Ge₂BiIn₃S₈ in C222 was studied in PBE, where its mass per unit volume equals 4.947 g/cm^3, its mean distance to the closest neighbouring atom equals 2.627 angstrom, its a-axis length equals 7.784 angstrom, its unit-cell edge length b equals 10.58 angstrom, its lattice parameter c equals 7.784 angstrom and its average of the 6 shortest interatomic distances from the In site equals 2.681 angstrom.

wurtzite GaAs was studied in GFN1-xTB (tight binding), where its atomic volume equals 24.1 Å³ per atom. When GaAs (F-43m) is measured, the volume is 22.59 Å³/atom (diffraction).

NiAs-type MoN (+0.5% biaxial strain in the (0001) plane) was studied in PET-OMat-S (machine-learned potential), where its strain energy equals 0.915 meV/atom and its direction-averaged in-plane stress σ_ip (positive for tension) equals 2.890 GPa.

4H-Si in P63/mmc was studied in GFN1-xTB (tight binding) (remark: without LO-TO splitting), where its ω_max(Γ) equals 440 cm⁻¹. In the lab, Si (diamond, Fd-3m) shows a highest zone-centre phonon of 519.5 cm⁻¹ (Raman).

Within PBE, Ba₂SbPO₆ in Fm3̄m is found to have a formation energy of -2.03 eV/atom.

ScB₃N₄ in Pmm2 was studied in rev-vdW-DF2, where its atomic volume equals 10.6 Å³ per atom.

InGaAsBi in Pmm2 was studied in WC, where its Voigt–Reuss–Hill shear modulus equals 20.34 GPa and its polycrystalline Young's modulus (Hill) equals 53.38 GPa.

Within GFN1-xTB (tight binding), TiO₂-II (-1.2% biaxial strain in the (010) plane) is found to have a calculated bandgap of 2.08 eV. As measured, TiO2 (Pbcn) has an optical gap of 3.18 eV (nanostructure, roughly, taken as an indirect gap, at an unstated temperature, by EELS and diffuse reflectance, on a nanocrystalline powder).